Computed values

Calculations on Al5GaSn (No. 123) with DFT (LDA) yield a mean atomic volume of 18 Å^3/atom.
Calculations on Pd2Cu3In3 (No. 189) with PET-OMat-S (machine-learned potential) (remark: doubtful: it relaxed to a cell whose proportions differ from the given one's by over 8%) yield a mean atomic volume of 17 Å^3/atom.
With DFT-r2SCAN, we obtain for NbAl3 (No. 194) a mean atomic volume of 16 Å^3/atom.
With optPBE-vdW, we obtain for La2Al2TeSe3 (No. 6) a mean atomic volume of 26 Å^3/atom.
With r2SCAN+rVV10, we obtain for NiCu4 (No. 87) a mean atomic volume of 11 Å^3/atom.
With PET-OMAD-S (machine-learned potential), we obtain for Ga5AsSb4 (No. 8) a mean atomic volume of 27 Å^3/atom.
With SevenNet-0+D3(BJ) (machine-learned potential), we obtain for Ca6GeO8 (No. 225) a mean atomic volume of 14 Å^3/atom.
When BaIn2O4 (P21/c) is measured, the volume is 14.68 Å³/atom (diffraction). Calculations on BaIn2O4 (No. 11) with DFT-r2SCAN yield a mean atomic volume of 16 Å^3/atom.
Calculations on BaSn2Te3 (No. 164) with rVV10+SOC yield a mean atomic volume of 37 Å^3/atom.
With PET-MAD-S 1.6+D3(BJ) (machine-learned potential), we obtain for AsPTe3 (No. 10) a mean atomic volume of 27 Å^3/atom.
With rev-vdW-DF2, we obtain for NiAlGe (No. 216) (+1.6% [110] uniaxial strain) a mean atomic volume of 15 Å^3/atom.
With DFT-r2SCAN, we obtain for PbSnS2 (No. 160) a mean atomic volume of 27 Å^3/atom.
With PET-MAD-S 1.6 (machine-learned potential), we obtain for ilmenite-type ZnSnO3 (No. 148) (+2.4% [0001] uniaxial strain) a mean atomic volume of 12 Å^3/atom.
Calculations on La2PdCuGe2 (No. 187) with DFT (LDA) yield a mean atomic volume of 21 Å^3/atom.
Experiment gives BaNiO3 (P63/mmc) a volume of 13.20 Å³/atom (diffraction). With SevenNet-0 (machine-learned potential), we obtain for hexagonal perovskite BaNiO3 a mean atomic volume of 14 Å^3/atom.
With PET-OMAD-S+D3(BJ) (machine-learned potential), we obtain for Sc2SnSe5 (No. 2) a mean atomic volume of 24 Å^3/atom.
With DFT-HSE06, we obtain for Mg3Sc2Os (P4/mmm) a mean atomic volume of 21 Å^3/atom.
With DFT-r2SCAN, we obtain for SrCdAgSn2 (No. 119) a mean atomic volume of 27 Å^3/atom.
With DFT-r2SCAN, we obtain for Ba2BeN2 (I4/mmm) a mean atomic volume of 20 Å^3/atom.
In experiments on LaZn2Al2 (I4/mmm), the volume is 20.29 Å³/atom (diffraction). Calculations on LaZn2Al2 (No. 139) with SevenNet-0 (machine-learned potential) yield a mean atomic volume of 20 Å^3/atom.
With PET-OMat-S (machine-learned potential), we obtain for Ta5Co (No. 10) a mean atomic volume of 17 Å^3/atom.
With optB88-vdW, we obtain for Sr4InGa5Si2 (Imm2) a mean atomic volume of 26 Å^3/atom.
With DFT-PBEsol, we obtain for Cd3BeSeTe3 (No. 160) a mean atomic volume of 29 Å^3/atom.
Calculations on Ag4In (I4/m) with r2SCAN+D4 yield a mean atomic volume of 18 Å^3/atom.
Calculations on Sc2HfS4 (No. 65) with DFT-r2SCAN yield a mean atomic volume of 20 Å^3/atom.
With DFT-r2SCAN, we obtain for Fr5CuO2Te (No. 123) a mean atomic volume of 40 Å^3/atom.
Calculations on TiWPtAl3 (No. 38) with DFT-HSE06 yield a mean atomic volume of 15 Å^3/atom.
Experimentally, SiO2 (P3221) has a volume of 13.03 Å³/atom (diffraction). With DFT-PBEsol, we obtain for SiO2 (No. 33) (remark: doubtful: two programs disagree under PBEsol) a mean atomic volume of 15 Å^3/atom.
In the lab, InP (F-43m) at ambient pressure shows a volume of 25.41 Å³/atom (diffraction). Calculations on InP (I4/m) (at 1 GPa) with SOGGA yield a mean atomic volume of 20 Å^3/atom.
Calculations on BaSrMgAs2 (No. 36) (at a pressure of 1 GPa) with DFT-PBEsol yield a mean atomic volume of 29 Å^3/atom.
With PET-OMat-S (machine-learned potential), we obtain for Sc2In2Ga3N7 (No. 160) a mean atomic volume of 11 Å^3/atom.
Calculations on BaSrCa2Cu (P4/mmm) with PBEsol+D3(BJ) yield a mean atomic volume of 38 Å^3/atom.